Computed values

| compound | space group | system | functional | remark | result | expt. |
|---|---|---|---|---|---|---|
| orthorhombic TlCr$_2$B$_2$ | Pnnm | - | PBE | - | average volume per atom 12 A^3/atom | - |
| Na2La2Zr3O10 | I4/mmm | - | SevenNet-l3i5+D3(BJ) (machine-learned potential) | without LO-TO splitting | highest optical phonon frequency at Γ 797 1/cm | - |
| hexagonal close-packed Pb | - | - | PBEsol | - | average volume per atom 30 A^3/atom | volume 29.31 Å³/atom (diffraction) |
| In$_4$SSe$_2$Te$_3$ | - | 2D form | HSE06@PBE | - | theoretical band gap 0.9 eV | - |
| Cs2Cd2Cl3I3 | P-4m2 | - | PBE | - | average volume per atom 37 A^3/atom | - |
| vacancy-ordered double perovskite Cs$_2$TeCl$_6$ | - | uniaxial strain ∥ [110]: -1.6% | PET-MAD-S 1.6 (machine-learned potential) | - | strain energy 0.506 meV/atom; σ$_{uniaxial}$ (tensile > 0) -0.312 GPa | - |
| hexagonal AlNbTiC | P$\bar{6}$m2 | P$\bar{6}$m2 atomic arrangement with 33% mixed pairs | optB88-vdW | - | N(E) within ~0.4 eV of E$_F$ 0.350 states/eV per atom; total energy with respect to the P$\bar{3}$m1-ordered phase -23.46 meV/atom | - |
| Ru | - | strained +2.25% in shear between [0001] and [1$\bar{1}$00] | EAM (force field) | - | frequency of the lowest Γ-point optical mode (negative values denote imaginary frequencies) 156.6 1/cm | - |
| monoclinic SnSi$_5$C$_6$ | C2 | external pressure of 20 GPa | PBEsol | - | average electron effective mass 0.29 m_e | - |
| tetragonal ZrTiSr$_2$O$_6$ | P4/mmm | external pressure of 6 GPa | PBEsol | - | lattice parameter along the a axis 5.594 Å; length of lattice vector c 3.990 Å; crystallographic density D$_x$ 5.457 g/cc; ⟨d$_{NN}$⟩ 2.115 Å; min. Sr–1NN distance 2.797 Å; maximum first-shell bond length around strontium 2.810 Å | - |
| orthorhombic CoAg$_2$F$_4$ | Pbam | - | PBE+U | - | net magnetization 0.4 μ_B/atom | - |
| orthorhombic RuB$_2$ | - | +0.8% biaxial strain parallel to (001) | r2SCAN+rVV10 | - | N(E) within ~0.2 eV of E$_F$ 0.194 states/eV per atom; strain energy 2.159 meV/atom; ⟨σ$_∥$⟩ (tension positive) 5.005 GPa | - |
| tetragonal TiSnPb$_2$O$_6$ | P4/mmm | external pressure of 9 GPa | PBEsol | - | lattice parameter along the a axis 3.948 Å; length of lattice vector c 7.850 Å; crystallographic density D$_x$ 9.189 g/cc; ⟨d$_{NN}$⟩ 2.101 Å; min. Pb–1NN distance 2.732 Å; maximum first-shell bond length around lead 2.835 Å | - |
| TaNbP2 | Pmma | - | SevenNet-l3i5 (machine-learned potential) | - | bulk modulus 160 GPa | - |
| monoclinic ordered Hf$_{0.5}$Ti$_{0.5}$O$_2$ | Pc | - | PBEsol | - | average electron effective mass 1.90 m_e | - |
| corundum-type Rh$_2$O$_3$ | - | (0001) plane strained biaxially by +1.6%, remaining dimensions unchanged | PBEsol | - | theoretical band gap 0.4 eV | unstrained Rh2O3 (corundum, R-3c): optical gap 1.22 eV (298 K, indirect, reflectance) |